- Ba2TiRuO6 (No. 123), -1.5% isotropic strain within the (001) plane: TPSS density of states within about 0.2 eV of the Fermi level 0.305 states/eV per atom, spin polarisation near the Fermi level 24.72 %
- GaBi (gallium bismide) (No. 216), at the lattice parameters of GaSb: PBE+D3 (remark: doubtful) density of states within about 0.2 eV of the Fermi level 0.069 states/eV per atom
- ZrNbN2 (P4/mmm): GGA-PBE density of states within about 0.2 eV of the Fermi level 0.464 states/eV per atom, mean Fermi velocity 7.906 10⁵ m/s, shear modulus (Hill average) 141.7 GPa, Young's modulus (Hill average) 363.0 GPa, elastic constant C11 442.5 GPa, elastic constant C12 258.4 GPa
- MnAuSb (No. 216): GGA-PBE (remark: not the ground state) density of states within about 0.2 eV of the Fermi level 0.471 states/eV per atom, mean Fermi velocity 4.594 10⁵ m/s, spin polarisation near the Fermi level -32.67 %, largest spin moment on one atom 4.065 μB; vs measured: ordered moment 4.2 μB (for Mn)